Simulation summary

According to PET-MAD-S 1.6 (machine-learned potential), Al2B3N5 (R3m) (-2.25% biaxial strain in the (0001) plane) has a mean phonon thermal conductivity κph at a temperature of 300 K of 145.5 W/(m K), a lattice thermal conductivity perpendicular to the c axis at 300 K of 182.4 W/(m K), a lattice thermal conductivity in the c direction at 300 K of 71.56 W/(m K) and a mean κ_lat of the monoisotopic crystal at T = 300 K of 154.9 W/(m K).

According to r2SCAN, ZnNa4As2 (R-3m, #166) has a mean phonon thermal conductivity κph at a temperature of 300 K of 1.728 W/(m K), a lattice thermal conductivity perpendicular to the c axis at 300 K of 1.856 W/(m K), a lattice thermal conductivity in the c direction at 300 K of 1.473 W/(m K) and a mean κ_lat of the monoisotopic crystal at T = 300 K of 1.733 W/(m K).

According to PET-MAD-S 1.6 (machine-learned potential), Al2NP (Pmn21) (at 3 GPa) has a mean phonon thermal conductivity κph at a temperature of 300 K of 37.94 W/(m K) and a mean κ_lat of the monoisotopic crystal at T = 300 K of 37.95 W/(m K).

According to PET-OMAD-S+D3(BJ) (machine-learned potential), tungstenite (tungsten(IV) sulfide) (P6_3/mmc, #194) has a mean phonon thermal conductivity κph at a temperature of 300 K of 128.3 W/(m K), a lattice thermal conductivity perpendicular to the c axis at 300 K of 188.9 W/(m K), a lattice thermal conductivity in the c direction at 300 K of 7.289 W/(m K) and a mean κ_lat of the monoisotopic crystal at T = 300 K of 171.0 W/(m K). In the lab, it shows a thermal conductivity of 53 W/(m K) (bilayer), a thermal conductivity of 124 W/(m K) (in the basal plane, 295 K) and a thermal conductivity of 2.9 W/(m K) (along c, 295 K, frequency-domain thermoreflectance).

According to r2SCAN, GaAlN2 (P3m1, #156) (2:2 superlattice) has a mean phonon thermal conductivity κph at a temperature of 300 K of 145.5 W/(m K), a lattice thermal conductivity perpendicular to the c axis at 300 K of 175.1 W/(m K), a lattice thermal conductivity in the c direction at 300 K of 86.29 W/(m K) and a mean κ_lat of the monoisotopic crystal at T = 300 K of 156.4 W/(m K).

At the r2SCAN level, ScIn2Cu3O6 (C2/m, #12) (remark: doubtful: differences from other cells or methods may come from unequal k-meshes, smearings or other settings) shows a mean phonon thermal conductivity κph at a temperature of 300 K of 19.40 W/(m K) and a mean κ_lat of the monoisotopic crystal at T = 300 K of 19.73 W/(m K).

At the PET-OMat-S (machine-learned potential) level, chalcopyrite magnesium silicon diphosphide (I-42d, #122) (+1% uniaxial deformation along [100]) shows a mean phonon thermal conductivity κph at a temperature of 300 K of 16.95 W/(m K), a lattice thermal conductivity perpendicular to the c axis at 300 K of 17.47 W/(m K), a lattice thermal conductivity in the c direction at 300 K of 15.90 W/(m K) and a mean κ_lat of the monoisotopic crystal at T = 300 K of 17.26 W/(m K).

At the PET-OMat-S+D3(BJ) (machine-learned potential) level, ZnMgTe2 (P-4m2, #115) shows a mean phonon thermal conductivity κph at a temperature of 300 K of 9.941 W/(m K), a lattice thermal conductivity perpendicular to the c axis at 300 K of 10.68 W/(m K), a lattice thermal conductivity in the c direction at 300 K of 8.462 W/(m K) and a mean κ_lat of the monoisotopic crystal at T = 300 K of 10.28 W/(m K).

At the PET-OMAD-S (machine-learned potential) level, Ga4CdAs4S (R3m, #160) shows a mean phonon thermal conductivity κph at a temperature of 300 K of 13.43 W/(m K), a lattice thermal conductivity perpendicular to the c axis at 300 K of 15.47 W/(m K), a lattice thermal conductivity in the c direction at 300 K of 9.358 W/(m K) and a mean κ_lat of the monoisotopic crystal at T = 300 K of 13.70 W/(m K).

At the PET-MAD-S 1.6 (machine-learned potential) level, AlIn3As3P (R3m, #160) shows a mean phonon thermal conductivity κph at a temperature of 300 K of 17.31 W/(m K), a lattice thermal conductivity perpendicular to the c axis at 300 K of 20.06 W/(m K), a lattice thermal conductivity in the c direction at 300 K of 11.81 W/(m K) and a mean κ_lat of the monoisotopic crystal at T = 300 K of 17.33 W/(m K).

At the PET-OMat-S (machine-learned potential) level, CdHgS2 (Pmn21) shows a mean phonon thermal conductivity κph at a temperature of 300 K of 1.592 W/(m K) and a mean κ_lat of the monoisotopic crystal at T = 300 K of 1.604 W/(m K).

According to PET-MAD-S 1.6 (machine-learned potential), elemental silicon (Ia-3, #206) (remark: metallic, and in good metals electrons carry most of the heat; the lattice part leaves out scattering by electrons, so may be too high) has a mean phonon thermal conductivity κph at a temperature of 300 K of 37.24 W/(m K) and a mean κ_lat of the monoisotopic crystal at T = 300 K of 38.49 W/(m K). In experiments on it, the thermal conductivity is 20 W/(m K) (polycrystal, 300 K, measured total).